First-principles data

When ZrSiO4 (I41/amd) is measured, the volume is 10.91 Å³/atom (diffraction).
Q: What does SevenNet-0 (machine-learned potential) give for ZrSiO₄ (Cmmm)?
A: The volume per atom is 10.5 Å³ per atom.

Task: estimate the DFT (PBEsol) result for ZrNb₅CN₅ (P4mm) (+1.6% uniaxial strain parallel to [001]) (remark: doubtful).
Answer: energy relative to the unstrained structure 3.816 meV atom⁻¹